crystal & space group & case & functional & remark & result & experiment \\
\hline
Y2OS2 & #14 & - & HSE & - & calculated maximum bandgap in the neighbourhood of the Fermi energy 3.577 eV; calculated electronic gap between occupied and empty levels 3.577 eV & - \\
KLi2LuSb2 & #164 & Mg_Li center, sublattice concentration 1/18 & HSE & - & calculated maximum bandgap in the neighbourhood of the Fermi energy 1.077 eV; calculated electronic gap between occupied and empty levels 0.000 eV & - \\
chalcopyrite CdSnP2 & I-42d & Ge substituting for Sn, 1 in 10 & HSE & - & calculated maximum bandgap in the neighbourhood of the Fermi energy 1.204 eV; calculated electronic gap between occupied and empty levels 1.204 eV & undoped CdSnP2 (I-42d): band gap 1.14 eV \\
K2Cd2STe2 & C2/m & neutral Te interstitial, 28-atom cell & HSE & - & calculated maximum bandgap in the neighbourhood of the Fermi energy 1.854 eV; calculated electronic gap between occupied and empty levels 1.854 eV & - \\
Mg2HfO4 & Fd-3m & neutral Mg vacancy, 28-atom cell & HSE & - & calculated maximum bandgap in the neighbourhood of the Fermi energy 4.162 eV; calculated electronic gap between occupied and empty levels 0.861 eV; M_tot per cell 2 Bohr magnetons; largest atomic spin magnetic moment 0.410 Bohr magnetons & - \\
GaAl5As6 & C222 & - & DD-RSH-CAM & - & calculated maximum bandgap in the neighbourhood of the Fermi energy 2.106 eV; calculated electronic gap between occupied and empty levels 2.106 eV & - \\
8H-SiC & P63mc & - & B3PW91 & - & calculated maximum bandgap in the neighbourhood of the Fermi energy 3.162 eV; calculated electronic gap between occupied and empty levels 3.162 eV & band gap 2.86 eV (8H, indirect, exciton gap) \\
Cs6OTe2 & Fm-3m & As substituting for Te, 25% As & DD-r2SCANH & doubtful: the run may have ended in a false, metastable or unconverged electronic or spin state & calculated maximum bandgap in the neighbourhood of the Fermi energy 1.206 eV; calculated electronic gap between occupied and empty levels 0.000 eV & - \\
BaSrGa4O8 & #44 & V_O^0 center (site 1 of 3), 28-atom simulation cell & GW (G₀W₀@r2SCAN) & - & calculated maximum bandgap in the neighbourhood of the Fermi energy 4.875 eV; calculated electronic gap between occupied and empty levels 4.875 eV & - \\
In3AlP2Sb2 & #1 & - & r²SCAN & - & calculated maximum bandgap in the neighbourhood of the Fermi energy 0.362 eV; calculated electronic gap between occupied and empty levels 0.362 eV & - \\
Ga6AlSb7 & P1 & neutral Ga vacancy (site 3 of 6), 28-atom cell & HSE & - & calculated maximum bandgap in the neighbourhood of the Fermi energy 0.637 eV; calculated electronic gap between occupied and empty levels 0.000 eV & - \\
InSiTe3 & P-31m & Co substituting for Te, 1 in 18 & r²SCAN & - & calculated maximum bandgap in the neighbourhood of the Fermi energy 0.228 eV; calculated electronic gap between occupied and empty levels 0.228 eV & - \\
CaBiO3 & #146 & Sn_Bi center (site 1 of 2), sublattice concentration 1/6 & DFT-LDA & - & calculated maximum bandgap in the neighbourhood of the Fermi energy 1.545 eV; calculated electronic gap between occupied and empty levels 0.122 eV & - \\
CuCd2GaTe4 & #121 & In_Cd center, sublattice concentration 1/8 & HSE & - & calculated maximum bandgap in the neighbourhood of the Fermi energy 1.073 eV; calculated electronic gap between occupied and empty levels 0.000 eV & - \\
Rb2Cd2OSe2 & #12 & P_Se center, sublattice concentration 1/8 & evGW@r2SCAN & doubtful & calculated maximum bandgap in the neighbourhood of the Fermi energy 1.132 eV; calculated electronic gap between occupied and empty levels 1.132 eV & - \\
InGa3TeSe3 & #1 & - & DFT-LDA & - & calculated maximum bandgap in the neighbourhood of the Fermi energy 0.351 eV; calculated electronic gap between occupied and empty levels 0.351 eV & - \\
KLi2Sb & #160 & Bi_Sb center, sublattice concentration 1/8 & HSE & - & calculated maximum bandgap in the neighbourhood of the Fermi energy 0.895 eV; calculated electronic gap between occupied and empty levels 0.895 eV & - \\
ilmenite-type MgGeO3 & R-3 & - & DD-RSH-CAM & - & calculated maximum bandgap in the neighbourhood of the Fermi energy 7.961 eV; calculated electronic gap between occupied and empty levels 7.961 eV & MgGeO3 (Pbca): optical gap 5.68 eV (polycrystal, 295 K, diffuse reflectance) \\
zinc-blende HgSe & - & Sn_Hg center, sublattice concentration 1/16 & GGA-PBEsol & - & calculated maximum bandgap in the neighbourhood of the Fermi energy 0.282 eV; calculated electronic gap between occupied and empty levels 0.282 eV & undoped HgSe (F-43m): band gap 0.0 eV (zero-gap material) \\
TiSnS4 & #156 & S_Sn^0 center (site 2 of 2), 36-atom simulation cell & HSE06+D3(BJ) & - & calculated maximum bandgap in the neighbourhood of the Fermi energy 1.196 eV; calculated electronic gap between occupied and empty levels 1.196 eV & - \\
β-MgMoO4 & #12 & - & WC & - & calculated maximum bandgap in the neighbourhood of the Fermi energy 3.800 eV; calculated electronic gap between occupied and empty levels 3.800 eV & optical gap 4.97 eV (the energy at which the edge's Urbach tails converge, from 100 to 500 K, by optical absorption, on a single crystal) \\
Li5AlS4 & #11 & V_S^0 center (site 2 of 3), 40-atom simulation cell & r²SCAN & - & calculated maximum bandgap in the neighbourhood of the Fermi energy 2.822 eV; calculated electronic gap between occupied and empty levels 2.822 eV & - \\
Sr3P2 & #164 & H_i^0 center, 30-atom simulation cell & GGA-PBEsol & - & calculated maximum bandgap in the neighbourhood of the Fermi energy 0.706 eV; calculated electronic gap between occupied and empty levels 0.000 eV & - \\
K2SiAs2 & #72 & - & vdW-DF3-opt1 & - & calculated maximum bandgap in the neighbourhood of the Fermi energy 1.001 eV; calculated electronic gap between occupied and empty levels 1.001 eV & - \\